{"compound": "ordered Hf0.5Zr0.5Se2", "space_group": "P2_1/m", "system": "under uniaxial strain of -1% in the [100] direction", "method": "HSE06@PBE", "calculated smallest direct gap [eV]": 1.564}
{"compound": "ordered Cd0.5Zn0.5S", "space_group": "P3m1", "system": "biaxially strained by +4.5% in the (11-20) plane", "method": "HSE06@PBE", "calculated smallest direct gap [eV]": 1.868}
{"compound": "KRbAl2Ge2O8", "space_group": "P3", "system": "biaxially strained by +1% in the (0001) plane", "method": "PBEsol", "calculated smallest direct gap [eV]": 3.694}
{"compound": "Ga6Te3Se2S", "system": "ultrathin sheet, uniaxial ε = +3% along the shortest lattice translation", "method": "PBE0", "calculated smallest direct gap [eV]": 2.325}
{"compound": "h-boron nitride", "space_group": "P6_3/mmc", "system": "+3% (0001) biaxial strain, out-of-plane dimension fixed", "observed": "BN (hexagonal (layered), P63/mmc): smallest direct gap = 6.42 eV (film, 300 K, photocurrent excitation spectroscopy)", "method": "GW (G0W0 from PBE)", "calculated smallest direct gap [eV]": 4.764}
{"compound": "BaLaGaO4", "space_group": "I4mm", "system": "under uniaxial strain of -1.5% in the [001] direction", "method": "r2SCAN", "calculated smallest direct gap [eV]": 3.676}
{"compound": "ScBiSe2Te", "space_group": "R3m", "method": "GW (G0W0 from PBE)", "calculated smallest direct gap [eV]": 1.085}
{"compound": "tetragonal lanthanum oxide fluoride", "method": "PBE", "calculated smallest direct gap [eV]": 4.669}
{"compound": "plumbous oxide", "system": "ultrathin sheet", "method": "HSE03", "calculated smallest direct gap [eV]": 3.540}
{"compound": "InGaAlP3", "space_group": "Cm", "method": "r2SCAN", "calculated smallest direct gap [eV]": 2.054}
{"compound": "21R-SiC", "space_group": "R3m", "observed": "SiC (cubic, F-43m): smallest direct gap = 6.0 eV (300 K)", "method": "SCAN", "calculated smallest direct gap [eV]": 3.379}
{"compound": "GaSc3N4", "space_group": "Cmmm", "method": "PBEsol", "calculated smallest direct gap [eV]": 0.459}
{"compound": "sodium yttrium tetrafluoride", "space_group": "R-3m", "system": "under uniaxial strain of +0.5% in the [0001] direction", "method": "HSE06", "calculated smallest direct gap [eV]": 8.832}
{"compound": "YSc2In2N5", "space_group": "R3m", "method": "LDA", "calculated smallest direct gap [eV]": 1.616}
{"compound": "gallium(III) phosphate", "space_group": "P3_121", "system": "at 15 GPa", "method": "HSE06", "calculated smallest direct gap [eV]": 7.139}
{"compound": "WMoSe2Te2", "space_group": "P-6m2", "method": "PBE", "calculated smallest direct gap [eV]": 0.430}
{"compound": "ordered CuCl0.5I0.5", "space_group": "P3m1", "method": "PBE0", "calculated smallest direct gap [eV]": 2.252}
{"compound": "ordered Hf0.75Ti0.25O2", "space_group": "P2/m", "method": "PBE", "calculated smallest direct gap [eV]": 2.348}
{"compound": "NaLiV2O6", "space_group": "C2/c", "method": "HSE06", "calculated smallest direct gap [eV]": 4.722}
{"compound": "wurtzite mercury(II) telluride", "system": "constrained to the CdTe lattice", "observed": "unstrained HgTe (zincblende, F-43m): band gap = 0.0 eV (298 K, zero-gap, direct)", "method": "B3LYP", "remark": "doubtful: the k-mesh, or the interpolation on it, may be too coarse", "calculated smallest direct gap [eV]": 0.494}
{"compound": "LiAg3O2", "space_group": "Ibam", "system": "under +1.12% shear between [010] and [001]", "method": "PBE", "calculated smallest direct gap [eV]": 0.844}
{"compound": "zinc-blende SnC", "space_group": "F-43m", "system": "at 8 GPa", "method": "revPBE+D3", "calculated smallest direct gap [eV]": 1.117}
{"compound": "In2GaAlSb4", "space_group": "P-4m2", "method": "B3PW91", "calculated smallest direct gap [eV]": 1.062}
{"compound": "In2Ga6Te3Se5", "space_group": "P3m1", "method": "HSE06@PBE", "calculated smallest direct gap [eV]": 1.058}